K2TlVO4 (Pmmn, no. 59)
functional: r2SCAN meta-GGA
mean atomic volume: 18.4 Å3/atom

ScMg4Hf (P4/mmm, no. 123)
functional: r2SCAN meta-GGA
mean atomic volume: 22.3 Å3/atom

Sr2Pt (Fm-3m, no. 225)
functional: r2SCAN meta-GGA
mean atomic volume: 33.1 Å3/atom

C12H13N2O8V (P-1)
functional: r2SCAN+rVV10
mean atomic volume: 9.5 Å3/atom

CoTeO4 (P21/c, no. 14)
functional: r2SCAN+U
mean atomic volume: 11.2 Å3/atom

PaRuP (P-6m2, no. 187)
functional: r2SCAN meta-GGA
mean atomic volume: 18.0 Å3/atom

Ta2NbW8 (C2/m, no. 12)
functional: r2SCAN meta-GGA
mean atomic volume: 16.4 Å3/atom

Sc2PtAl3 (P63/mmc)
functional: r2SCAN meta-GGA
mean atomic volume: 17.3 Å3/atom

LiSrSi2 (Pnma, no. 62)
functional: r2SCAN meta-GGA
mean atomic volume: 22.3 Å3/atom

Ba5YTe6 (C2/m, no. 12)
functional: r2SCAN+rVV10
mean atomic volume: 40.0 Å3/atom

AgCr2O6 (P-1, no. 2)
functional: r2SCAN+U
mean atomic volume: 14.9 Å3/atom

CaS3O10 (P21/c)
functional: r2SCAN meta-GGA
mean atomic volume: 13.8 Å3/atom

ordered Ta0.5Nb0.5IrSn (Pm, no. 6)
functional: r2SCAN meta-GGA
mean atomic volume: 19.8 Å3/atom

TiRhIr6 (Fm-3m, no. 225)
functional: r2SCAN meta-GGA
mean atomic volume: 14.2 Å3/atom

BaCuFeF7 (C2)
functional: r2SCAN+U
mean atomic volume: 13.1 Å3/atom
measured: BaCuFeF7 (Cc): volume 13.19 Å³/atom (diffraction)

Cs2Sb2B2O7 (P-3m1, no. 164)
functional: r2SCAN meta-GGA
mean atomic volume: 16.9 Å3/atom

Ba2YBi2 (Ibam)
functional: r2SCAN+rVV10
mean atomic volume: 42.6 Å3/atom

K2Tl2CdCl6 (C2/m, no. 12)
functional: r2SCAN+rVV10
mean atomic volume: 30.9 Å3/atom

C15H15N5O3Zn (P-1, no. 2)
functional: r2SCAN+rVV10
mean atomic volume: 9.8 Å3/atom

Ag3Te (I4/mmm, no. 139)
functional: r2SCAN meta-GGA
mean atomic volume: 20.7 Å3/atom

CaSc2Zn9 (R-3m)
functional: r2SCAN meta-GGA
mean atomic volume: 16.7 Å3/atom

Cu4O(SeO3)3 (P-1, no. 2)
functional: r2SCAN+U
mean atomic volume: 14.3 Å3/atom

NaPrS2 (R-3m, no. 166)
functional: r2SCAN meta-GGA
mean atomic volume: 24.9 Å3/atom

CaLa2Pt4Ge3 (P-4m2, no. 115)
functional: r2SCAN meta-GGA
mean atomic volume: 20.8 Å3/atom

SnPO4 (C2/m, no. 12)
functional: r2SCAN meta-GGA
mean atomic volume: 13.4 Å3/atom

MgPd6Te (P4/mmm, no. 123)
functional: r2SCAN meta-GGA
mean atomic volume: 15.8 Å3/atom

La12Ru3In2 (I4/mmm, no. 139)
functional: r2SCAN meta-GGA
mean atomic volume: 31.8 Å3/atom

Ba3Pd3Sn (Cmcm, no. 63)
functional: r2SCAN meta-GGA
mean atomic volume: 29.1 Å3/atom

C12H13F3N2O5 (P1, no. 1)
functional: r2SCAN+rVV10
mean atomic volume: 9.0 Å3/atom
measured: volume 9.79 Å³/atom (293 K, diffraction)

HgMnI2 (R-3m, no. 166)
functional: r2SCAN+U+rVV10
mean atomic volume: 34.8 Å3/atom

BaGaSbF (P4/nmm, no. 129)
functional: r2SCAN+rVV10
mean atomic volume: 24.3 Å3/atom

C22H14 (P21, no. 4)
functional: r2SCAN+rVV10
mean atomic volume: 9.2 Å3/atom
measured: volume 9.80 Å³/atom (diffraction)